DFT results

GFN1-xTB (tight binding) run on graphite (C) [P63/mmc] finished: mean atomic volume = 8.5 Å³ per atom [experiment: volume 8.82 Å³/atom (diffraction)]
PBE+D3 run on rock-salt LiI, (001)-plane biaxial strain: -1.5% finished: average electron effective mass = 0.52 mₑ
PBEsol run on Mg2Si [Fm-3m] finished: mean atomic volume = 21.0 Å³ per atom [experiment: volume 21.22 Å³/atom (diffraction)]
PBEsol run on SnTa₆Sb [Pm3̄, cubic] finished: mean atomic volume = 18.1 Å³ per atom
PBEsol run on RhRu₃ [P6̄m2, hexagonal] finished: bulk modulus B = 333 GPa
HSE06 run on BN [F-43m], -2% uniaxial strain along [110] finished: computed band gap = 5.62 eV [experiment: unstrained BN (cubic, F-43m): band gap 6.36 eV (indirect)]
PBEsol run on WRuN [P4/nmm, tetragonal] finished: ρ0 × λ (∥ c) = 16.22 10⁻¹⁶ Ω m²
PBEsol run on alpha-BeSO₄, (001)-plane biaxial strain: +2.4% finished: C33 = 80.60 GPa, C44 = 30.72 GPa, strain-induced change in total energy = 1.472 meV per atom, half-trace of the in-plane stress tensor (compression negative) = 1.058 GPa, VRH Poisson's ratio = 0.100, vL (polycrystal) = 5.482 km/s
PBEsol run on Ga₃Ni₂ [P3̄m1, trigonal], (0001)-plane biaxial strain: +2% finished: ρab (phonon-limited, 300 K) = 7.543 μΩ-cm, phonon-induced electrical resistivity in the c direction at 300 K = 10.87 μΩ-cm, electron-phonon coupling constant λ = 0.197, conduction-electron mean free path at 300 K = 16.90 nm
GW (G0W0 from PBE) run on antifluorite Li₂S finished: computed band gap = 5.07 eV
PBEsol run on Ru₂TaTi [P4/mmm, tetragonal] finished: Debye temperature derived from elastic moduli = 357.1 K
PBEsol run on stannite-type ZnCu₂GeSe₄ (remark: without LO-TO splitting) finished: highest optical phonon frequency at Γ = 261 cm⁻¹
PBEsol run on YB₆ [Pm3̄m, cubic] finished: VRH Poisson's ratio = 0.304, vL (polycrystal) = 8.689 km/s, transverse acoustic velocity vT in polycrystalline form = 4.612 km/s, Debye temperature derived from elastic moduli = 719.9 K [experiment: Debye temperature 570 K (diffraction, x-ray)]
r2SCAN run on LiAsF₆ [R3̄, rhombohedral] finished: c = 13.04 angstrom, ρ = 3.617 g/cm^3, avg. NN distance rNN = 1.776 angstrom [experiment: a = 5.016, c = 13.028 Å (powder XRD)]
PBEsol run on wurtzite AlN, uniaxial strain ε = -0.75% along [112̄0] finished: mean atomic volume = 10.4 Å³ per atom [experiment: unstrained AlN (P63mc): volume 10.43 Å³/atom (diffraction)]
PBEsol run on α-Sn [Fd-3m], at 6 GPa finished: VRH Poisson's ratio = 0.352, vL (polycrystal) = 3.974 km/s, transverse acoustic velocity vT in polycrystalline form = 1.898 km/s, Debye temperature derived from elastic moduli = 201.7 K [experiment: Sn (I41/amd) at ambient pressure: longitudinal speed of sound 3.32 km/s (polycrystal, 295 K), transverse speed of sound 1.67 km/s (298 K); Sn (beta (white tin), I41/amd) at ambient pressure: Poisson's ratio 0.33; Sn (gray, Fd-3m) at ambient pressure: Debye temperature 210 K (calorimetric, low-temperature limit)]
PBEsol run on MoTiC [R3m, rhombohedral] (remark: doubtful: the cell is unstable against strain in DFT) finished: C11 = 350.9 GPa, C12 = 112.3 GPa, C13 = 165.3 GPa, C33 = 313.4 GPa, C44 = -40.40 GPa
HSE06@PBE run on PbBr₂ [Fm3̄m, cubic] finished: computed band gap = 3.54 eV [experiment: PbBr2 (Pnma): optical gap 3.93 eV (8 K, two-photon excitation spectroscopy)]
WC run on ordered LaSb₀.₇₅P₀.₂₅ [Pm3̄m, cubic] (remark: doubtful: it includes the strain energy of another functional's geometry) finished: LaP–LaSb mixing energy (Fm3̄m endmembers as reference) = 63.80 meV per atom
r2SCAN run on ordered Sn₀.₂₅Si₀.₇₅ [P4̄m2, tetragonal] finished: mean atomic volume = 23.4 Å³ per atom
PBEsol run on Re₂TaTi [P4mm, tetragonal] finished: Debye temperature derived from elastic moduli = 352.7 K
LDA run on Al3SbAs2 [I-4m2] (remark: doubtful) finished: average electron effective mass = 0.33 mₑ
r2SCAN run on AlCu [Pmmn] finished: mean atomic volume = 13.2 Å³ per atom [experiment: AlCu (C2/m): volume 14.03 Å³/atom (diffraction)]
PBEsol run on AlBP2 [P3m1] finished: Debye temperature derived from elastic moduli = 688.7 K
PBEsol run on VTiB₂ [P4/mmm, tetragonal] finished: C13 = 69.27 GPa, C33 = 508.0 GPa, C44 = 83.28 GPa, direction-averaged Drude plasma frequency = 5.957 eV, Drude plasma frequency for light polarized in the basal plane = 5.933 eV, ωp ∥ c = 6.006 eV
PBEsol run on CsCl-type YMg finished: mean atomic volume = 26.5 Å³ per atom [experiment: volume 27.20 Å³/atom (diffraction)]
PBEsol run on TaVN [P3m1] finished: ρ = 11.53 g/cm^3, avg. NN distance rNN = 2.049 angstrom, unit-cell edge length a = 2.985 angstrom, c = 4.592 angstrom, average V-site bond length (3 nearest neighbors) = 2.004 angstrom
PBE run on wurtzite ZnTe finished: computed band gap = 1.14 eV [experiment: ZnTe (P63mc): band gap 2.3 eV (nanostructure, micro-photoluminescence of single nanowires at room temperature)]
PET-OMat-S (machine-learned potential) run on Mg₂CaSb₂ [P3̄m1, trigonal], -1.5% biaxial strain in (0001), no Poisson relaxation finished: strain-induced change in total energy = 4.389 meV per atom, half-trace of the in-plane stress tensor (compression negative) = -1.681 GPa
PBE run on ZrB₂ [P6/mmm, hexagonal], in the TaB₂ lattice finished: electronic density of states near the Fermi level (within about 0.2 eV) = 0.100 states/eV per atom, direction-averaged Drude plasma frequency = 4.597 eV, Drude plasma frequency for light polarized in the basal plane = 4.713 eV, ωp ∥ c = 4.355 eV, mean ρ0 × λ over crystal directions = 21.99 10⁻¹⁶ Ω m², bulk resistivity × MFP, basal plane = 20.65 10⁻¹⁶ Ω m²
PBE run on ordered Cd₀.₂₅Hg₀.₇₅S [Cm, monoclinic] (remark: doubtful: it includes the strain energy of another functional's geometry) finished: CdS–HgS mixing energy (P63mc endmembers as reference) = 2.378 meV per atom
PBEsol run on antiperovskite Sr3PbO [Pm-3m] finished: vL (polycrystal) = 4.005 km/s, transverse acoustic velocity vT in polycrystalline form = 2.492 km/s, Debye temperature derived from elastic moduli = 272.9 K